DFT results

Hf₆ON₂ in P-31m, No. 162 / phonons alone in r2SCAN, at 300 K / mean free path of electrons at 300 K in r2SCAN: 2.0 nm
laffittite (AgHgAsS₃) / r2SCAN+rVV10 / shear modulus: 17 GPa / Young's modulus: 44 GPa
double perovskite Ba₂ScSbO₆, temperature: 300 / HSE06 / lattice thermal conductivity in its best direction at 300 K by the Boltzmann equation in HSE06: 8.32 W/(m K) / mean lattice thermal conductivity with one isotope of each element at 300 K by the Boltzmann equation in HSE06: 8.36 W/(m K) / share of the heat-carrying phonons' scattering that is by four-phonon collisions at 300 K by the Boltzmann equation in HSE06: 7.8 % / free path beyond which half of the heat is carried at 300 K by the Boltzmann equation in HSE06: 51.0 nm / lattice thermal conductivity along a at 300 K by the Boltzmann equation in HSE06: 8.32 W/(m K) / lattice thermal conductivity along b at 300 K by the Boltzmann equation in HSE06: 8.32 W/(m K)
Y₂Ru₃Ga₉ in Cmcm, No. 63 / r²SCAN / net magnetic moment: 0.00 μB/atom
Y5Au2 in C2/c / r²SCAN / density: 7.02 g/cm³ / energy above competing phases: 28 meV/atom / cohesive energy: 4.50 eV/atom / states at Fermi level: 0.84 per eV per atom
Ta₃Ga₂ in P4/mbm, No. 127 / r²SCAN / density: 13.80 g/cm³ / energy above competing phases: -41 meV/atom / cohesive energy: 6.27 eV/atom / states at Fermi level: 0.29 per eV per atom
ScInS3 in Cmc21 / DD-r2SCANH with spin-orbit coupling / computed band gap: 3.02 eV
TeSe in P1, No. 1 / rev-vdW-DF2 / formation energy: -0.02 eV/atom
Mn₂Fe₃Al₄ in P-3m1, No. 164 / GGA-PBEsol / formation energy: -0.19 eV/atom
rock-salt BaO / r2SCAN+rVV10 / largest acousto-optic figure of merit for longitudinal sound: 2.48 10⁻¹⁵ s³/kg / largest Brillouin figure n⁷p²/ρv: 67.0 10⁻⁹ m² s/kg / change of the mean refractive index with pressure: 2.59 10⁻³ per GPa / largest stress-optic coefficient: 7.20 per TPa
ZnTe in F-43m / HSE06 / computed least direct gap: 2.15 eV / computed band gap with spin-orbit coupling: 1.85 eV / density: 5.52 g/cm³ / energy above competing phases: -417 meV/atom; vs measured: band gap = 2.26 eV, band gap = 2.26 eV (bulk), density = 5.65 g/cm³
YMg₄Cu in Cmmm, No. 65 / r2SCAN, with independent particles / film's extinction coefficient k at 193 nm: 1.51 / film's refractive index n at 193 nm: 0.50
Mn5Ga2Si in I4/mmm, (114) surface / r²SCAN / surface energy: 1.40 J/m2
Ti₃Sn in Pm-3m, No. 221 / r2SCAN+rVV10 / volume: 18.2 Å³/atom
Sc₃PbB in Pm-3m, No. 221 / r2SCAN, quasi-harmonic to first order / mean linear thermal expansion at 300 K by r2SCAN: 9.46 10⁻⁶/K / mean linear thermal expansion from 300 to 1000 K by r2SCAN: 10.3 10⁻⁶/K / mean Grüneisen parameter at 300 K by r2SCAN: 1.32 / thermal pressure coefficient at 300 K by r2SCAN: 2.35 MPa/K
Cu₂InAlS₄ in I-4, No. 82 / at 0 K, r2SCAN / largest clamped Pockels coefficient r: 1.80 pm/V / largest clamped n³r over the permittivity along the field: 3.51 pm/V / clamped n³r in the best direction: 32.7 pm/V